Crystal	Space group	measured	Theory	Volume [Å³/atom]
tetragonal scheelite bismuth vanadium tetraoxide	-	BiVO4 (Pbcn): volume = 13.44 Å³/atom (diffraction)	r²SCAN+rVV10	12.6
orthorhombic YbOs2Si	Cmcm	-	DFT-r2SCAN	16.2
rhombohedral SmMg3N3	R3m	-	DFT-r2SCAN	13.6
G-phase Sc6Ni16Ge7	-	-	DFT-r2SCAN	13.3